Calculated properties

At the DFT-HSE06 level, BaSrCdAs2 (Cmc21) (-3% biaxial strain in the (001) plane) (remark: without LO-TO splitting) shows a highest zone-center phonon frequency of 194 cm-1.

At the rVV10 level, HfTi₂Se₆ (R3̄) (remark: without LO-TO splitting) shows a highest zone-center phonon frequency of 255 cm-1.

At the DFT-PBEsol level, Cd3Mg2SSe4 (R3m) (remark: without LO-TO splitting) shows a highest zone-center phonon frequency of 307 cm-1.

According to DFT-r2SCAN, Ti₄ZrC₄ (I4/m) (remark: without LO-TO splitting) has a highest zone-center phonon frequency of 642 cm-1.

At the DFT-r2SCAN level, TaNb5As2P4 (Imm2) (-2% biaxial strain in the (001) plane) (remark: without LO-TO splitting) shows a highest zone-center phonon frequency of 396 cm-1.

According to DFT-PBEsol, TiAlSi (Cmcm) (remark: without LO-TO splitting) has a highest zone-center phonon frequency of 400 cm-1.

At the vdW-DF level, SbInS3 (R3c) (remark: without LO-TO splitting) shows a highest zone-center phonon frequency of 279 cm-1.

At the rVV10 level, SnBrI3 (P21) (at 4 GPa) (remark: without LO-TO splitting) shows a highest zone-center phonon frequency of 246 cm-1.

According to DFT-r2SCAN, CsAgCdO₂ (C2/m) (on the lattice of CsNaCdO2) (remark: without LO-TO splitting) has a highest zone-center phonon frequency of 482 cm-1.

According to PET-MAD-S 1.6 (machine-learned potential), SnSiP2 (I-42d) (remark: without LO-TO splitting) has a highest zone-center phonon frequency of 484 cm-1.

At the SOGGA level, CsCl-type AuMg (+1.5% biaxial strain in the (001) plane) (remark: without LO-TO splitting) shows a highest zone-center phonon frequency of 213 cm-1.

At the DFT-PBEsol level, PtRh₃ (Cmmm) (on the lattice of PtPd3) (remark: without LO-TO splitting) shows a highest zone-center phonon frequency of 210 cm-1.

At the DFT-HSE06 level, BeZn₂S₃ (P3m1) (at 1 GPa) (remark: without LO-TO splitting) shows a highest zone-center phonon frequency of 604 cm-1.

According to DFT-r2SCAN, Sn₂GePb₅ (Cmm2) (+1% biaxial strain in the (001) plane) (remark: without LO-TO splitting) has a highest zone-center phonon frequency of 183 cm-1.

According to DFT-r2SCAN, K2AgIrCl6 (P-3m1) (+1% uniaxial strain along [1-100]) (remark: without LO-TO splitting) has a highest zone-center phonon frequency of 317 cm-1.

At the SevenNet-l3i5 (machine-learned potential) level, Pb3SnS4 (C2/m) (+1.5% biaxial strain in the (001) plane, other dimensions held) (remark: without LO-TO splitting) shows a highest zone-center phonon frequency of 227 cm-1.

According to DFT-PBEsol, MoP (P-6m2) (+1.5% shear strain between [0001] and [11-20]) (remark: without LO-TO splitting) has a highest zone-center phonon frequency of 425 cm-1. In experiments on unstrained MoP (P-6m2), the highest zone-centre phonon is 409 cm⁻¹ (single crystal, Raman at room temperature).

At the DFT-r2SCAN level, In₂SbBi (P4̄m2) (remark: without LO-TO splitting) shows a highest zone-center phonon frequency of 166 cm-1.

According to PET-OMat-S (machine-learned potential), Ti6HfAl (P-6m2) (+0.5% biaxial strain in the (0001) plane) (remark: without LO-TO splitting) has a highest zone-center phonon frequency of 246 cm-1.

According to PET-OMat-S (machine-learned potential), ZrMnPt (P4/nmm) (remark: not the ground state; without LO-TO splitting) has a highest zone-center phonon frequency of 217 cm-1.

At the DFT-HSE06 level, Mg₃Sc₄Ru (P4/mmm) (remark: without LO-TO splitting) shows a highest zone-center phonon frequency of 309 cm-1.

According to HISS, Nb2RuAg (P4/mmm) (on the lattice of Nb2RuNi) (remark: without LO-TO splitting) has a highest zone-center phonon frequency of 297 cm-1.

At the PET-OMat-S (machine-learned potential) level, GaAl₂B₂P₅ (R3m) (on the lattice of GaAl2B2As5) (remark: without LO-TO splitting) shows a highest zone-center phonon frequency of 679 cm-1.

At the DFT-r2SCAN level, Al4AsSb3 (R3m) (on the lattice of Ga4AsSb3) (remark: without LO-TO splitting) shows a highest zone-center phonon frequency of 366 cm-1.

According to rVV10, Hf₃S₃SeTe₂ (P31m) (+3.38% shear strain between [11-20] and [0001]) (remark: without LO-TO splitting) has a highest zone-center phonon frequency of 276 cm-1.

At the DFT-r2SCAN level, YAl₃N₄ (Pmm2) (remark: without LO-TO splitting) shows a highest zone-center phonon frequency of 776 cm-1.

According to r2SCAN+D3(BJ), BiSCl (P3m1) (on the lattice of BiSBr) (remark: without LO-TO splitting) has a highest zone-center phonon frequency of 260 cm-1.

At the PET-OMat-S (machine-learned potential) level, Heusler NbCo₂Al (Fm3̄m) (remark: without LO-TO splitting) shows a highest zone-center phonon frequency of 305 cm-1.

At the DFT-PBEsol level, ordered Si₀.₂₅Ge₀.₇₅ (Cmcm) (remark: without LO-TO splitting) shows a highest zone-center phonon frequency of 390 cm-1.

According to DFT-PBEsol, EuCuCoP₂ (I4̄m2) (remark: without LO-TO splitting) has a highest zone-center phonon frequency of 342 cm-1.

At the DFT (LDA) level, YSc₂InN (P4/mmm) (+1.5% uniaxial strain along [110], other dimensions held) (remark: without LO-TO splitting) shows a highest zone-center phonon frequency of 499 cm-1.

At the DFT-PBEsol level, SrNiSi (P4/nmm) (-0.5% biaxial strain in the (001) plane) (remark: without LO-TO splitting) shows a highest zone-center phonon frequency of 363 cm-1.